According to DFT (r2SCAN), N2 Ti3 Zn1 (10-10) (P63/mmc) has a DFT-r2SCAN OH adsorption energy of -2.41 eV, an adsorption energy E_ads of Cl at the r2SCAN level of -2.83 eV and a r²SCAN adsorption energy difference ΔE_Cl − ΔE_OH of -0.42 eV.
According to r2SCAN+rVV10, the (201) surface of Cs2NdCl5 (Pnma) has a surface energy per unit area of 0.21 J m⁻².
At the DFT (r2SCAN) level, Au3 Cu1 In1 Pd5 (0 0 1) (C2/m) shows a surface energy per unit area of 1.04 J m⁻².
At the hybrid DFT (HSE06) level, Ba3 Bi4 Br8 I4 Sr9 (C2/m) shows an E_form of -1.82 eV atom⁻¹.
At the DFT (r2SCAN) level, Co1 Si1 Ti1 (1 0 0) (Pnma) shows a surface energy per unit area of 2.60 J m⁻².
At the r2SCAN+rVV10 level, Se4 Te2 W3 (Cm) shows a density ρ of 9.18 g/cm³ and a cohesive energy of 4.98 eV atom⁻¹.
At the DFT (r2SCAN) level, Cd3 I5 (P-3m1) shows a clamped-ion permittivity ε∞ computed with the r2SCAN functional of 4.91.
At the rev-vdW-DF2 level, Ag1 S4 Y1 (P4/nbm) shows an average volume per atom of 19.5 Å3/atom.
According to DFT (r2SCAN), Ag4 Ga4 Hf1 Sc7 (1 0 0) (P-43m) has a surface energy per unit area of 1.66 J m⁻².
At the vdW-DF-cx level, TaSeCl (C2/m) shows an average volume per atom of 21.6 Å3/atom.
At the r2SCAN+rVV10 level, Be1 Cd4 S5 (I-4) shows a shear modulus μ of 22 GPa and a Young's modulus E of 60 GPa.
At the DFT (r2SCAN) level, Cd1 Mg3 S4 (Pm-3m) shows a density ρ of 3.53 g/cm³ and a cohesive energy of 3.67 eV atom⁻¹.
At the DFT (r2SCAN) level, La5 Mo1 N18 Ni6 (Cm) shows an E_form of -0.47 eV atom⁻¹.
According to DFT (r2SCAN), Al1 Ge14 Si1 (01-12) (R3m) has a r2SCAN molecular adsorption energy of NH3 of -1.21 eV.
At the DFT (r2SCAN) level, NaTi2TaN4 (P63/mmc) shows an average volume per atom of 10.5 Å3/atom.
According to DFT (r2SCAN), Co1 Mn1 O10 Si2 Sr2 (P-1) has a shear modulus μ of 72 GPa and a Young's modulus E of 181 GPa.
At the r2SCAN+rVV10 level, NaSn2O3(OH)3 (Cm) shows an E_form of -1.60 eV atom⁻¹.
At the hybrid DFT (HSE06) level, Au3AsS3 (R3c) shows a calculated Eg (direct) of 2.58 eV and a calculated fundamental gap including spin–orbit effects of 2.27 eV.
According to DFT (r2SCAN), Cu1 S16 Tl1 Zn14 (1 0 0) (P-4m2) (remark: may be polar) has a surface energy per unit area of 0.56 J m⁻².
According to DD-RSH-CAM with spin-orbit coupling, SiTeS (Cc) has a calculated VBM–CBM gap of 2.70 eV.
At the DFT (r2SCAN) level, Bi3 Co3 O11 (Pn-3) (remark: the magnetic order is undecided) shows a magnetic moment of 0.12 μ_B/atom.
According to r2SCAN+rVV10, Sr3BeO4 (R-3c) has a shear modulus μ of 53 GPa and a Young's modulus E of 134 GPa.
At the DFT (r2SCAN) level, K2Ba2ZrTiTa2O12 (R-3m) shows a clamped-ion permittivity ε∞ computed with the r2SCAN functional of 5.02.
According to DFT (r2SCAN), tin diselenide (Pnma) has an average volume per atom of 27.3 Å3/atom. Experiment gives SnSe2 (P-3m1) a volume of 25.73 Å³/atom (diffraction).